DFT results

monoclinic KO3Cl; MACE-MPA-0 (machine-learned potential); formation energy from the elements -0.93 eV per atom; vs experiment: formation enthalpy -397.7 kJ/mol (298.15 K, National Bureau of Standards evaluation of thermochemical measurements)
NiCo11Mo2Ta2 in Amm2, #38; MACE-MPA-0 (machine-learned potential); formation energy from the elements -0.13 eV per atom
chalcopyrite ZnGeAs2; DFT (PBE); formation energy from the elements -0.17 eV per atom; vs experiment: formation enthalpy -73.2 kJ/mol, or -0.19 eV/atom
Mg2Cd2SeTe3 in Pmmm; PET-OMat-S (machine-learned potential); formation energy from the elements -0.60 eV per atom